HSE06 run on CaZrCu2 (P4/mmm), on the lattice of CaZrIr2 finished: calculated bandgap energy = 0.00 eV
PBEsol run on ordered Mg0.5Zn0.5O (Cmmm) finished: volume per atom = 12.4 Å³ per atom
r2SCAN run on Al3Ni2 (Immm), +2% biaxial strain in the (100) plane, other dimensions held finished: calculated bandgap energy = 0.00 eV
HSE06 run on ordered BaTe0.75S0.25 (Pm-3m) finished: ΔHf = -2.06 eV atom⁻¹
r2SCAN+rVV10 run on ordered W0.75Mo0.25Se2 (P-6m2), +1.2% biaxial strain in the (0001) plane finished: E(ε) − E(0) = 4.305 meV per atom, average in-plane normal stress (+ tensile, − compressive) = 2.730 GPa
HSE06 run on BeZn4S4Te (R3m), -3.6% uniaxial strain along [11-20], other dimensions held (remark: without LO-TO splitting) finished: ω_max(Γ) = 613 cm^-1
HSE06 run on Mg2CdSc6Zn3 (Cmmm) finished: ΔHf = -0.27 eV atom⁻¹
PBEsol run on ScSi2NbO8 (I-4m2) (remark: without LO-TO splitting) finished: ω_max(Γ) = 1025 cm^-1
vdW-DF2 run on ordered GaTe0.5Se0.5 (P-6m2), -2.4% uniaxial strain along [11-20] finished: lowest optical phonon frequency at Γ (imaginary shown as negative) = 14.99 cm^-1
HSE06 run on ScNi4Ga (F-43m) finished: volume per atom = 12.6 Å³ per atom
HSE06 run on YCrF6 (R-3) finished: ΔHf = -3.71 eV atom⁻¹
r2SCAN run on LaYTa2O8 (P2), +2.4% biaxial strain in the (001) plane finished: E(ε) − E(0) = 10.32 meV per atom, average in-plane normal stress (+ tensile, − compressive) = 5.010 GPa
PET-OMat-S (machine-learned potential) run on Sc2Co3Al (R-3m) finished: lowest optical phonon frequency at Γ (imaginary shown as negative) = 84.56 cm^-1
r2SCAN+D3(BJ) run on BiIn2SbTe6 (Pm), +1.5% biaxial strain in the (001) plane (remark: without LO-TO splitting) finished: ω_max(Γ) = 157 cm^-1
OFR2 run on MgZnS2 (R3m) finished: ΔHf = -1.19 eV atom⁻¹
PET-OMat-S+D3(BJ) (machine-learned potential) run on 2H-WSe2 finished: direction-averaged lattice contribution to the thermal conductivity at 300 K = 33.35 W/mK, lattice thermal conductivity perpendicular to the c axis at 300 K = 48.85 W/mK, κL,c(300 K) = 2.340 W/mK, directionally averaged lattice thermal conductivity at 300 K without isotope scattering = 36.36 W/mK; vs measured: thermal conductivity = 40 W/(m K) (in the basal plane, 295 K, time-domain thermoreflectance), thermal conductivity = 2.2 W/(m K) (along c, 295 K, time-domain thermoreflectance)
MACE-MPA-0 (machine-learned potential) run on Na2CdSTe (P3m1), +1.12% shear strain between [1-100] and [0001] finished: E(ε) − E(0) = 0.116 meV per atom, shear stress = 0.121 GPa
r2SCAN run on tetragonal ZrOS (P4/nmm) finished: volume per atom = 13.8 Å³ per atom; vs measured: ZrOS (P213): volume = 15.40 Å³/atom (diffraction)
r2SCAN run on GeZr2O6 (Cm), on the lattice of HfZr2O6 finished: mean NN distance = 2.021 Å, mean distance between the germanium site and the 6 closest atoms = 2.000 Å
PET-OMAD-S (machine-learned potential) run on Sc3InYN5 (R3m) finished: elastic stiffness c44 = 110.0 GPa, Poisson's ratio (Hill) = 0.227, longitudinal wave velocity of the polycrystalline aggregate = 7.856 km/s, transverse sound velocity vt of the polycrystalline aggregate = 4.667 km/s, Debye temperature from elastic constants = 671.4 K
r2SCAN run on Ag4SnBi (P4/mmm) finished: ρ = 10.04 g cm⁻³, mean NN distance = 2.940 Å, lattice parameter a = 3.703 Å, unit-cell parameter c = 9.159 Å, mean distance between the bismuth site and the 10 closest atoms = 3.117 Å
r2SCAN+D3(BJ) run on Nb3VSe10 (Pm) finished: volume per atom = 25.6 Å³ per atom
HSE06 run on Y2La4Pd3Pt3 (I4/mmm) (remark: doubtful: it includes the strain energy of another functional's geometry) finished: ΔHf = -1.08 eV atom⁻¹
SevenNet-l3i5 (machine-learned potential) run on Ti5W (P-1) finished: volume per atom = 17.0 Å³ per atom
WC run on KNaCdSe2 (I-4m2) finished: harmonic average of the effective mass of holes over crystal directions = 0.427 m_e
r2SCAN run on Sc5Co4Ni (P4/mmm) finished: volume per atom = 15.5 Å³ per atom
PBEsol run on SrPbS2O8 (P-3m1), on the lattice of SrCaS2O8 (remark: without LO-TO splitting) finished: ω_max(Γ) = 1190 cm^-1
PET-OMat-S (machine-learned potential) run on Sr2Ni2Ru2SiGe3 (C2) finished: ΔHf = -0.52 eV atom⁻¹
HSE06 run on ordered Sc0.75In0.25N (I4/mmm), at 1.5 GPa finished: calculated minimum direct band gap = 1.795 eV
HSE06+D3(BJ) run on ZrTeSe4 (C2/m) finished: volume per atom = 24.9 Å³ per atom
HSE06+BSE run on Mg2HfO4 (C2/m), -2.25% biaxial strain in the (100) plane, other dimensions held finished: binding energy Eb of the lowest-energy direct exciton = 0.601 eV, lowest optically allowed excitonic transition energy = 5.113 eV, BSE refractive index at 589 nm = 1.891
PBEsol run on Pb3S2Se (C2/c), -0.8% biaxial strain in the (001) plane finished: E(ε) − E(0) = 0.856 meV per atom, average in-plane normal stress (+ tensile, − compressive) = -0.644 GPa